DFT results

At the HSE06 level, TaNb2Mo2Rh (I4mm) (at 8 GPa) shows a N(E) within ~0.4 eV of E$_{F}$ of 0.458 states/eV per atom.

At the r2SCAN level, AgPbCl$_{3}$ (Pm) shows an average volume per atom of 32.6 Å³ per atom.

According to rev-vdW-DF2, InGaS2 (R3m) (remark: without LO-TO splitting) has a highest optical phonon frequency at Γ of 316 cm^-1.

According to r2SCAN+D3(BJ), LuSeF (P$\bar{6}$m2) has an energy relative to the P4/nmm phase of 6.06 meV/atom.

According to PBEsol, Ga2Te5 (I4/m) (+0.75% uniaxial strain along [100]) has a strain energy of 0.135 meV/atom and a uniaxial normal stress (compression negative) of 0.338 GPa.

According to r2SCAN, Li$_{6}$SbAs (P4/mmm) (1 + 1 superlattice) has an average volume per atom of 15.8 Å³ per atom.

According to r2SCAN+D3(BJ), Li2BeSnSe4 (I-4) (remark: doubtful) has a conduction-band effective mass of 0.36 m0.

According to PBEsol, Pt$_{2}$NiRu$_{5}$ (I4/mmm) has an average volume per atom of 13.4 Å³ per atom.

At the HSE06 level, Co$_{2}$RhAl$_{3}$ (P4/mmm) shows a magnetic moment of 0.16 μB/atom.

According to HSE06, Ba2Bi3 (Immm) (-1% biaxial strain in the (001) plane) has a N(E) within ~0.2 eV of E$_{F}$ of 0.341 states/eV per atom, a strain energy of 2.098 meV/atom and a direction-averaged in-plane stress σ$_{ip}$ (positive for tension) of -0.903 GPa.

At the LDA level, In$_{3}$Se$_{2}$S$_{2}$ (C2/m) shows a N(E) within ~0.4 eV of E$_{F}$ of 0.201 states/eV per atom.

According to BLYP, BaCuZnIn (R3m) has a N(E) within ~0.2 eV of E$_{F}$ of 0.767 states/eV per atom and an average band velocity magnitude at E$_{F}$ of 4.145 10⁵ m/s.

At the HSE06 level, Mg$_{3}$ZnO$_{4}$ (C2/m) (-0.8% biaxial strain in the (010) plane) shows a calculated E$_{g}$ (direct) of 5.698 eV.

According to HSE06, Cu2CdGeS4 (I-42m) has a calculated energy band gap of 1.66 eV. Experimentally, Cu2CdGeS4 (orthorhombic, Pmn21) has a band gap of 2.05 eV.

At the SCAN+rVV10 level, W$_{2}$B (I4/mcm) (+3% uniaxial strain along [100]) shows a calculated energy band gap of 0.00 eV. Measurements on unstrained W2B (I4/mcm) find a band gap of 0 eV (a metal, no gap).

According to LDA, Ca6SnS8 (Fm-3m) has a formation energy from the elements of -1.97 eV per atom.